DFT results

Crystal; Space group; Case; Theory; Result; measured
ordered Cd0.5Zn0.5As2; P41; temperature: 900, bands: hse06, carriers: holes, doping: 19; strained cells' levels (r²SCAN, without spin-orbit coupling); hole deformation potential 1.2 eV; -
ScZr2Rh2PtIn3; Amm2; (102) surface; LDA; specific surface energy 1.51 J m⁻²; -
BiScO3; R3c; -; HSE06; calculated energy band gap 4.24 eV; -
Hf4PdBa5O14; P4/m; -; r²SCAN+rVV10; net magnetic moment μ 0.00 μB per atom; -
TaRuOsIn; F-43m; -; HSE06; calculated lowest direct bandgap 0.73 eV; -
VScC2; Pnma; -; r2SCAN; volume per atom 10.9 Å³/atom; -
RuB2 (ruthenium diboride); R-3m; -; vdW-DF3-opt2; net magnetic moment μ 0.00 μB per atom; -
Mn3Sb2S6; Cmc21; -; r²SCAN+rVV10; net magnetic moment μ 0.00 μB per atom; -
ordered Mg0.5Zn0.5Sb2; F222; -; HSE06; calculated energy band gap 0.94 eV; -
BeZn2Te3(100) slab; Imm2; -; r2SCAN; VBM depth below vacuum 5.46 eV; -
SnF3; P42/mcm; -; HSE06; "calculated lowest direct bandgap 4.04 eV; calculated electronic band gap Eg with SOC included 4.03 eV"; -
Hf3MgN4; P63/mmc; -; r2SCAN; "root mean square Fermi velocity 3.92 10⁵ m/s; plasma frequency along the a axis 1.93 eV; ωp (E ∥ b) 1.93 eV; unscreened plasma frequency along c 1.54 eV"; -
CsSnCl3 (caesium tin chloride); I23; -; r²SCAN+rVV10; volume per atom 34.0 Å³/atom; CsSnCl3 (Pm-3m): volume 33.35 Å³/atom (diffraction)
VBO4; I41/amd; carriers: holes; a thermal average over PBEsol's bands (fitted to HSE06's); valence-band conductivity effective mass based on HSE06 bands 1.917 m₀; -
RhCsTe2; R-3m; carriers: electrons; a thermal average over PBEsol's bands (fitted to HSE06's, with spin-orbit coupling); m*_cond (electrons, HSE06 bands) 0.267 m₀; -
IrNa3B; P4/nmm; -; r2SCAN; "shear modulus G 19 GPa; Young's modulus of elasticity 44 GPa"; -
Cd3PbNa2O6(11-24) slab; P3112; -; r2SCAN; VBM depth below vacuum 5.08 eV; -
PaCsI6; R-3m; -; r²SCAN+rVV10; static dielectric constant ε0 7.4; -
TlI-type stannous sulfide; -; -; HSE06 with spin-orbit coupling; valence-band-edge valley splitting calculated with HSE06 0.000 meV; -
Al6Pt2Pd; P-3m1; -; r2SCAN; formation energy from the elements -0.85 eV atom⁻¹; -
FeSbO3(110) slab; Cmc21; -; r²SCAN+U; specific surface energy 0.60 J m⁻²; -
Cs6K4Zn4Sn4Te17; R3m; temperature: 300; Boltzmann equation in PET-MAD, on a structure that the potential relaxed and DFT didn't; "ratio of coherences' conductivity κC to total lattice thermal conductivity at 300 K (Boltzmann equation, machine-learned force field) 64.00 %; τ_4ph⁻¹/τ_tot⁻¹ for heat-carrying phonons at T = 300 K (machine-learned potential, Boltzmann equation) 12.0 %; phonon MFP at 50% of cumulative κL at 300 K from the Boltzmann transport equation with an MLIP 8.3 nm; a-axis lattice thermal conductivity at 300 K (BTE, machine-learned potential) 0.19 W m⁻¹ K⁻¹; b-axis lattice thermal conductivity at 300 K (machine-learned interatomic potential, phonon BTE) 0.19 W m⁻¹ K⁻¹; c-axis lattice thermal conductivity at 300 K from the Boltzmann transport equation with a machine-learned potential 0.18 W m⁻¹ K⁻¹"; -
θ-dinickel silicide; -; -; r²SCAN, from the Fermi surface; ⟨ωp⟩ 5.48 eV; Ni2Si (Pnma): plasma energy 2.4 eV (optical)
Ti2BS; P63/mmc; -; r2SCAN; "volumetric mass density 4.33 g/cm3; energy above the lowest-energy combination of other phases 61 meV atom⁻¹; atomisation energy per atom 5.85 eV atom⁻¹; N(EF) 0.53 per eV per atom"; -